Calculated properties

beta-PtO₂ (Pnnm) (ε_biax = +2.4% in the (001) plane, all other strains zero) was studied in PBE, where its mean NN distance equals 2.053 angstrom, its shortest Pt–neighbor distance in the first coordination shell equals 2.053 angstrom and its longest Pt bond length in the first coordination shell equals 2.068 angstrom.
SnHfS₂Se₂ (P3m1) (uniaxial [112̄0] strain of -2.25%, laterally clamped) was studied in GW (G0W0@PBE), where its calculated VBM–CBM gap equals 1.18 eV.
Within MACE-MPA-0 (machine-learned potential), HfZrC2 (P4/mmm) is found to have an average volume per atom of 12.9 A^3/atom.
Within r2SCAN, ordered Si₁.₅Ge₀.₅C (Imm2) ((001) plane strained biaxially by -3%) is found to have a calculated VBM–CBM gap of 0.00 eV.
AgAuSn (I4/mmm) (-1.5% uniaxial strain along [110]) was studied in PBEsol, where its mean strain normal to the load axis equals 0.611 %.
Within PBE, Sn₃CGe₂ (I4̄m2) ((001) plane strained biaxially by +2.25%) is found to have a relative change in the (001) interplanar spacing of -2.096 %.
Within PBEsol, AuBr (F4̄3m) is found to have a calculated density of 8.108 g/cm³, a mean NN distance of 2.641 angstrom, a cell length a of 6.098 angstrom and a ⟨d⟩ from the Au site to its 4 NNs of 2.641 angstrom. Measurements on AuBr (phase not stated) find a density of 7.9 g/cm³.
Within LDA, Sb₄PO₄I (C2/m) (remark: doubtful: it includes the strain energy of another functional's geometry) is found to have a formation enthalpy of -0.99 eV/atom.
Within r2SCAN, Sc₂O₃ (R3̄c) (uniaxial [11̄00] strain of -3%, laterally clamped) is found to have a lowest zone-center optical phonon frequency (negative if imaginary) of 215.5 cm⁻¹.
Within PBE, a 2D slab of BiSb₃Se₆ (remark: doubtful) is found to have an electron affinity (EA) of 3.97 eV.
Within PET-OMAD-S (machine-learned potential), MoTaGeSi₃ (Amm2) ((001) plane strained biaxially by +0.75%) is found to have a strain-induced change in total energy of 1.826 meV atom⁻¹ and an average of the two in-plane principal stresses (tension taken as positive) of 2.711 GPa.
Pb₂SiGeN₄ (P3m1) (ε_biax = +2% in the (0001) plane, all other strains zero) was studied in PBE+D3(BJ), where its strain-induced change in total energy equals 11.19 meV atom⁻¹ and its average of the two in-plane principal stresses (tension taken as positive) equals 5.393 GPa.
Within PBE, AlIn₂Cu₃O₆ (C2/m) (at a pressure of 12 GPa) is found to have a CBM effective mass of 0.51 mₑ.
Within PBEsol, WN (P63/mmc) is found to have a N(E) within ~0.2 eV of EF of 0.390 states/eV per atom and a Fermi-surface average of vF of 8.187 10⁵ m/s.
Os (P6₃/mmc) ((0001) plane strained biaxially by +1.5%) was studied in PBEsol, where its average volume per atom equals 14.2 A^3/atom. In experiments on unstrained Os (P63/mmc), the volume is 13.99 Å³/atom (diffraction).
RbCl (Pm-3m) (-1.2% biaxial strain in the (110) plane) was studied in rSCAN, where its strain-induced change in total energy equals 1.651 meV atom⁻¹ and its average of the two in-plane principal stresses (tension taken as positive) equals -0.535 GPa.
AuCu2Cl3 (Cmc21) was studied in PBEsol+U, where its directional harmonic mean hole mass ⟨1/mh*⟩⁻¹ equals 1.058 mₑ.
AlAuLu₂Se₅ (P3m1) was studied in TPSS, where its N(E) within ~0.2 eV of EF equals 0.152 states/eV per atom.
TiSi (Cmmm) ((001) plane strained biaxially by +0.75%) was studied in PBEsol, where its cell length a equals 3.658 angstrom, its unit cell dimension b equals 4.137 angstrom, its c equals 3.763 angstrom, its calculated density equals 4.429 g/cm³, its mean NN distance equals 2.624 angstrom and its shortest Ti–neighbor distance in the first coordination shell equals 2.624 angstrom. When unstrained TiSi (Pnma) is measured, the density is 4.21 g/cm³ (X-ray).
Within PET-OMat-S (machine-learned potential), ordered Ga₀.₇₅Al₀.₂₅P (Amm2) ((001) plane strained biaxially by +0.75%) is found to have a strain-induced change in total energy of 0.930 meV atom⁻¹ and an average of the two in-plane principal stresses (tension taken as positive) of 0.943 GPa.
ScLuAl2Se6 (P21/c) was studied in rVV10, where its directional harmonic mean hole mass ⟨1/mh*⟩⁻¹ equals 0.336 mₑ.
cubic perovskite CaHfO3 (Pm-3m) (at 4 GPa) was studied in PBE, where its CBM effective mass equals 0.51 mₑ.
CdSe (F4̄3m) (lattice parameters set to CdS values) was studied in HSE06@PBE, where its calculated VBM–CBM gap equals 1.64 eV. In experiments on unstrained CdSe (sphalerite, F-43m), the band gap is 1.7 eV (300 K, direct).
delafossite AlCuO₂ (R3̄m) was studied in PBE (remark: without LO-TO splitting), where its highest Γ-point phonon frequency equals 731 cm⁻¹. Measurements on it find a highest zone-centre phonon of 767 cm⁻¹ (delafossite, powder, Raman spectroscopy).